First-principles data

When CoNiAgCu (Pmm2) is calculated with r2SCAN+rVV10, the net magnetic moment μ is 0.63 μ_B/atom. When Rb4RhO4 (C2/m, no. 12) is calculated with r2SCAN, the net magnetic moment μ is 0.33 μ_B/atom. When Fe3Ni2 (I4/mmm) is calculated with r2SCAN, the net magnetic moment μ is 1.96 μ_B/atom. In experiments on Fe0.6Ni0.4 (alloy, Fm-3m), the saturation moment per atom is 1.78 μB (magnetisation). When NbFePt2 (P4/mmm, no. 123) (lattice fixed to that of NbZnPt2) is calculated with PBEsol, the net magnetic moment μ is 0.25 μ_B/atom. When Fe2Pd4CuPt (Cmmm, no. 65) (at a pressure of 8 GPa) is calculated with r2SCAN, the net magnetic moment μ is 1.00 μ_B/atom. We ran r2SCAN50 on AuCrS2 (R-3m, no. 166) ((10-10)-plane biaxial strain: +1%) and found that its net magnetic moment μ is 0.00 μ_B/atom. When BaCoNiAs2 (I-4m2) is calculated with LDA, the net magnetic moment μ is 0.11 μ_B/atom. We ran r2SCAN on Cu8Co (I4/mmm, no. 139) (lattice fixed to that of Cu8Al) and found that its net magnetic moment μ is 0.20 μ_B/atom. When Pd4Ni (I4/mmm) (+2% uniaxial strain along [110], other dimensions held) is calculated with HSE06, the net magnetic moment μ is 0.50 μ_B/atom. When MnGaSn (I4mm, no. 107) ((001)-plane biaxial strain: +0.5%) is calculated with LAK, the net magnetic moment μ is 0.00 μ_B/atom. We ran AM05 on Zr2Co2Ag (Immm) (-1.5% biaxial strain in the (001) plane) and found that its net magnetic moment μ is 0.00 μ_B/atom. When MnTiNbAu (P4mm, no. 99) is calculated with r2SCAN, the net magnetic moment μ is 0.70 μ_B/atom. When Sr2Cr3As2O2 (I-4m2, no. 119) ((001)-plane biaxial strain: -3%) is calculated with r2SCAN, the net magnetic moment μ is 0.39 μ_B/atom. We ran r2SCAN+SOC on Co2FeZn (P4/mmm) and found that its net magnetic moment μ is 1.53 μ_B/atom. We ran r2SCAN on CrTiSi2C4 (P3m1, no. 156) and found that its net magnetic moment μ is 0.25 μ_B/atom. We ran PBEsol+SOC on CaRuNiO6 (P312, no. 149) (lattice fixed to that of BaRuNiO6) and found that its net magnetic moment μ is 0.22 μ_B/atom.